Simulation summary

[r²SCAN+U+rVV10] RuMnLiBr6 (P312): maximum magnetic moment on an individual atom = 4.52 μ_B, magnetisation μ_0M = 0.00 T, energy advantage of parallel spin alignment over the best alternative arrangement = -3 meV per magnetic atom
[DFT-PBE] FeCuCl4 (P-42c): maximum magnetic moment on an individual atom = 3.53 μ_B, magnetisation μ_0M = 0.00 T, energy advantage of parallel spin alignment over the best alternative arrangement = -18 meV per magnetic atom
[r²SCAN+U] Mn2Cd3O5 (C2/m): maximum magnetic moment on an individual atom = 4.25 μ_B, magnetisation μ_0M = 0.00 T, energy advantage of parallel spin alignment over the best alternative arrangement = -19 meV per magnetic atom
[r²SCAN+U] Ni5Ca2O8 (Immm): maximum magnetic moment on an individual atom = 1.68 μ_B, abs((N_↑ − N_↓)/(N_↑ + N_↓)) at E_F = 90 %, energy advantage of parallel spin alignment over the best alternative arrangement = -50 meV per magnetic atom
[DFT-r2SCAN] cubic EuF2 (remark: the magnetic order is undecided): maximum magnetic moment on an individual atom = 6.78 μ_B, magnetisation μ_0M = 1.67 T, energy advantage of parallel spin alignment over the best alternative arrangement = 1 meV per magnetic atom
[DFT-r2SCAN] Rh3CoS8 (R-3): maximum magnetic moment on an individual atom = 1.73 μ_B, magnetisation μ_0M = 0.15 T, abs((N_↑ − N_↓)/(N_↑ + N_↓)) at E_F = 19 %, energy advantage of parallel spin alignment over the best alternative arrangement = 12.7 meV per magnetic atom
[r²SCAN+rVV10] RhNi2Co3 (C2/m): maximum magnetic moment on an individual atom = 2.03 μ_B, magnetisation μ_0M = 1.39 T, abs((N_↑ − N_↓)/(N_↑ + N_↓)) at E_F = 72 %, energy advantage of parallel spin alignment over the best alternative arrangement = 112 meV per magnetic atom
[r²SCAN+rVV10] TiCrLi2O4 (Imma): maximum magnetic moment on an individual atom = 2.26 μ_B, magnetisation μ_0M = 0.33 T, abs((N_↑ − N_↓)/(N_↑ + N_↓)) at E_F = 100 %, energy advantage of parallel spin alignment over the best alternative arrangement = 31 meV per magnetic atom
[DFT-r2SCAN] Mo2UB6 (Immm): maximum magnetic moment on an individual atom = 1.83 μ_B, magnetisation μ_0M = 0.00 T, abs((N_↑ − N_↓)/(N_↑ + N_↓)) at E_F = 0.0 %, energy advantage of parallel spin alignment over the best alternative arrangement = -42 meV per magnetic atom
[DFT-r2SCAN] Cr2TeSeBr (Pnma) (remark: the magnetic order is undecided): maximum magnetic moment on an individual atom = 3.50 μ_B, magnetisation μ_0M = 0.67 T, energy advantage of parallel spin alignment over the best alternative arrangement = 3 meV per magnetic atom
[DFT-r2SCAN] Li2Fe3Ni9Si4P3 (P-6): maximum magnetic moment on an individual atom = 2.28 μ_B, magnetisation μ_0M = 0.30 T, abs((N_↑ − N_↓)/(N_↑ + N_↓)) at E_F = 1 %, energy advantage of parallel spin alignment over the best alternative arrangement = 14.6 meV per magnetic atom
[r²SCAN+U] Mn5O8 (R-3): maximum magnetic moment on an individual atom = 3.36 μ_B, magnetisation μ_0M = 1.60 T, energy advantage of parallel spin alignment over the best alternative arrangement = 22 meV per magnetic atom [experiment: Mn5O8 (C2/m): ordered moment 3.8 μB (for Mn, give or take 0.2, the largest of three sites, at 9 K, by neutron diffraction, on a powder)]
[r²SCAN+U+rVV10] FeAgRb2Cl6 (I4/m): maximum magnetic moment on an individual atom = 4.00 μ_B, magnetisation μ_0M = 0.00 T, energy advantage of parallel spin alignment over the best alternative arrangement = -50 meV per magnetic atom
[DFT-PBE] MnCsCl4 (R-3): maximum magnetic moment on an individual atom = 3.44 μ_B, magnetisation μ_0M = 0.24 T, energy advantage of parallel spin alignment over the best alternative arrangement = 16 meV per magnetic atom
[r²SCAN+U] MnSbO2F4 (P1): maximum magnetic moment on an individual atom = 3.25 μ_B, magnetisation μ_0M = 0.00 T, energy advantage of parallel spin alignment over the best alternative arrangement = -4 meV per magnetic atom
[DFT-r2SCAN] NpO3 (R-3m): maximum magnetic moment on an individual atom = 2.07 μ_B, magnetisation μ_0M = 0.00 T
[DFT-r2SCAN] NpAcO4 (C2/c) (remark: the magnetic order is undecided): maximum magnetic moment on an individual atom = 1.78 μ_B, magnetisation μ_0M = 0.25 T, energy advantage of parallel spin alignment over the best alternative arrangement = 0.0 meV per magnetic atom
[r²SCAN+rVV10] Sn3FeO3N (Imm2): maximum magnetic moment on an individual atom = 2.91 μ_B, magnetisation μ_0M = 0.00 T, energy advantage of parallel spin alignment over the best alternative arrangement = -4 meV per magnetic atom
[DFT-PBE] PdGdN (P4/nmm): maximum magnetic moment on an individual atom = 6.79 μ_B, magnetisation μ_0M = 1.70 T, abs((N_↑ − N_↓)/(N_↑ + N_↓)) at E_F = 58 %, energy advantage of parallel spin alignment over the best alternative arrangement = 1 meV per magnetic atom
[DFT-HSE06] KMn3O4 (I-4): maximum magnetic moment on an individual atom = 4.03 μ_B, magnetisation μ_0M = 0.43 T, energy advantage of parallel spin alignment over the best alternative arrangement = -97 meV per magnetic atom
[r²SCAN+rVV10] orthorhombic MnSb2S4: maximum magnetic moment on an individual atom = 4.25 μ_B, magnetisation μ_0M = 0.00 T, energy advantage of parallel spin alignment over the best alternative arrangement = -20 meV per magnetic atom
[DFT-PBE] FeK2F6 (Fm-3m): maximum magnetic moment on an individual atom = 1.59 μ_B, magnetisation μ_0M = 0.16 T, abs((N_↑ − N_↓)/(N_↑ + N_↓)) at E_F = 100 %
[DFT-r2SCAN] Ga5CoU (P4/mmm): maximum magnetic moment on an individual atom = 2.16 μ_B, magnetisation μ_0M = 0.00 T, abs((N_↑ − N_↓)/(N_↑ + N_↓)) at E_F = 0.0 %, energy advantage of parallel spin alignment over the best alternative arrangement = -81 meV per magnetic atom
[r²SCAN+U] V2O3 (Cmc21): maximum magnetic moment on an individual atom = 1.44 μ_B, magnetisation μ_0M = 0.58 T, energy advantage of parallel spin alignment over the best alternative arrangement = 10 meV per magnetic atom [experiment: V2O3 (phase not stated): ordered moment 1.2 μB (for V, antiferromagnetic insulating phase)]
[DFT-r2SCAN] Al6Fe4Mn2Zr (Immm): maximum magnetic moment on an individual atom = 2.92 μ_B, magnetisation μ_0M = 0.82 T, abs((N_↑ − N_↓)/(N_↑ + N_↓)) at E_F = 3 %, energy advantage of parallel spin alignment over the best alternative arrangement = 41.4 meV per magnetic atom
[DFT-r2SCAN] AlV2O4 (Fd-3m): maximum magnetic moment on an individual atom = 1.77 μ_B, magnetisation μ_0M = 0.00 T, abs((N_↑ − N_↓)/(N_↑ + N_↓)) at E_F = 0.0 %, energy advantage of parallel spin alignment over the best alternative arrangement = -219 meV per magnetic atom
[r²SCAN+U+rVV10] MnNiCs2Cl6 (P-3m1) (remark: the magnetic order is undecided): maximum magnetic moment on an individual atom = 4.46 μ_B, magnetisation μ_0M = 0.00 T, energy advantage of parallel spin alignment over the best alternative arrangement = -6 meV per magnetic atom
[r²SCAN+U] MnNiTeO6 (P312): maximum magnetic moment on an individual atom = 3.09 μ_B, magnetisation μ_0M = 0.64 T, abs((N_↑ − N_↓)/(N_↑ + N_↓)) at E_F = 100 %, energy advantage of parallel spin alignment over the best alternative arrangement = 48.5 meV per magnetic atom
[DFT-r2SCAN] CrLiO2 (I41/amd): maximum magnetic moment on an individual atom = 2.38 μ_B, magnetisation μ_0M = 0.00 T, energy advantage of parallel spin alignment over the best alternative arrangement = -63 meV per magnetic atom [experiment: CrLiO2 (R-3m): ordered moment 2.68 μB (for Cr, neutron diffraction)]
[DFT-PBE] Gd2O3 (Pnma): maximum magnetic moment on an individual atom = 6.80 μ_B, magnetisation μ_0M = 0.00 T, energy advantage of parallel spin alignment over the best alternative arrangement = -7 meV per magnetic atom
[DFT-r2SCAN] CuFe3Cr2S8 (Imm2): maximum magnetic moment on an individual atom = 3.57 μ_B, magnetisation μ_0M = 0.49 T, abs((N_↑ − N_↓)/(N_↑ + N_↓)) at E_F = 19 %, energy advantage of parallel spin alignment over the best alternative arrangement = -119 meV per magnetic atom
[DFT-r2SCAN] Mn4Li5Sb4 (P4mm): maximum magnetic moment on an individual atom = 4.11 μ_B, magnetisation μ_0M = 0.00 T, abs((N_↑ − N_↓)/(N_↑ + N_↓)) at E_F = 0.0 %, energy advantage of parallel spin alignment over the best alternative arrangement = -162 meV per magnetic atom